Calculated properties

[PBEsol+D3] B1 cadmium monosulfide, uniaxial strain ε = -0.5% along [111]: average volume per atom = 19.4 A^3/atom; vs observed: unstrained CdS (F-43m): volume 24.81 Å³/atom (diffraction)
[rVV10] Ta2Se (P4/nmm), +1% biaxial strain in the (001) plane: average volume per atom = 20.0 A^3/atom; vs observed: unstrained Ta2Se (P4/nmm): volume 18.67 Å³/atom (diffraction)
[SevenNet-l3i5 (machine-learned potential)] Ti2Pt2NiCuAl2 (P-4m2) (remark: doubtful: it relaxed to a cell whose proportions differ from the given one's by over 8%): average volume per atom = 14.4 A^3/atom
[GGA-PBEsol] MgBeAsH (P3m1): average volume per atom = 12.7 A^3/atom
[r²SCAN] Li3LaSb2 (P-3m1): average volume per atom = 23.2 A^3/atom
[vdW-DF3-opt2] NiCu3Al2 (Cmmm): average volume per atom = 12.2 A^3/atom
[GGA-PBEsol] CdSiF6 (Fm-3m), at 16 GPa: average volume per atom = 13.0 A^3/atom
[DFT-LDA] CdZnSi2SbP3 (P1), pressurized to 8 GPa: average volume per atom = 19.5 A^3/atom
[optB88-vdW] Sc3Ru2Ga (P4/mmm): average volume per atom = 17.2 A^3/atom
[GGA-PBEsol] SrScAs (P4/nmm): average volume per atom = 27.9 A^3/atom
[N12-SX] Na2ZnSnS4 (I-42m): average volume per atom = 24.7 A^3/atom
[r²SCAN] Mg3ZnSn2O8 (P-3m1): average volume per atom = 12.0 A^3/atom
[GGA-PBEsol] pyrite-type magnesium difluoride, pressurized to 8 GPa: average volume per atom = 9.4 A^3/atom; vs observed: MgF2 (P42/mnm) at ambient pressure: volume 10.87 Å³/atom (diffraction)
[rVV10] TaNb3Se2 (P4mm): average volume per atom = 19.8 A^3/atom
[HSE] Sr8IrRu3 (Pm-3m): average volume per atom = 31.4 A^3/atom
[DFT-LDA] MoRu2Si (P4/mmm): average volume per atom = 13.1 A^3/atom